DFT results

| crystal | symmetry | system | functional | remark | result | experiment |
|---|---|---|---|---|---|---|
| MnP-type NiSi | - | - | GGA-PBE | doubtful: it includes the strain energy of another functional's geometry | enthalpy of formation -0.5 eV per atom | formation enthalpy = -85.9 kJ/mol |
| cubic O3SrTi | - | - | r2SCAN0 | - | computed energy band gap 4.3 eV | band gap = 3.2 eV (powder, photoelectrochemical photocurrent spectrum) |
| Ni3Sn4 (001) | C2/m, No. 12 | 10.0 Å thick layer | LDA | - | computed energy band gap 0.0 eV | bulk Ni3Sn4 (C2/m): band gap = 0 eV (metallic, no gap) |
| CSZr2 MAX phase (11-20) | - | 8.5 Å thick layer | GGA-PBEsol | - | density of electronic states g(E) within roughly 0.2 eV on either side of the Fermi level 0.471 states/eV per atom | - |
| InSbTe3 | R3m, No. 160 | atomically thin sheet, 2 layers thick | PBE+D3(BJ) | doubtful | work function φ 4.5 eV | - |
| MoN2Ti | P3m1, No. 156 | P_N (site 4 of 4), 25% P substitution | LDA (VWN) | - | density of electronic states g(E) within roughly 0.4 eV on either side of the Fermi level 0.556 states/eV per atom; total spin magnetic moment of the cell 0.000 μ_B; largest atomic spin magnetic moment 0.000 μ_B | - |
| CuCrS2 | R3m | - | LDA | - | largest atomic spin magnetic moment 3.099 μ_B | ordered moment = 2.37 μB (for Cr, by neutron diffraction) |
| O3Sc2 (0001) | R-3c, No. 167 | 4.7 Å thick layer | rigid-ion Morse (force field) | - | surface energy σ 1.8 J m-2 | - |
| CuIn2LiSe4 | I-4, No. 82 | V_Se^0, relative to the pure elements, supercell of 32 atoms | PBEsol+D3 | doubtful: it includes the strain energy of another functional's geometry | E_form 2.4 eV | - |
| Sb2SnTe4 | R-3m, No. 166 | atomically thin sheet, 2 layers thick | HSEsol | - | valence band maximum below the vacuum level 5.0 eV | - |
| TiVSi4 | F222 | (110) surface, 6.1 Å film | GGA-PBE | - | density of electronic states g(E) within roughly 0.2 eV on either side of the Fermi level 0.886 states/eV per atom | - |
| Cu3Sn (100) | Pmmn, No. 59 | 4.3 Å thick layer | revPBE | doubtful: it includes the strain energy of another functional's geometry | surface energy σ 0.7 J m-2 | - |